zabuyelite (Li2CO3) (space group #15) by revPBE -> cell parameter a 8.441 Å, cell length b 5.062 Å, unit-cell edge length c 6.561 Å, β angle 114.14 ° [experiment: a = 8.361, b = 4.977, c = 6.196 Å (298 K, neutron powder diffraction, on the paper's own axes)]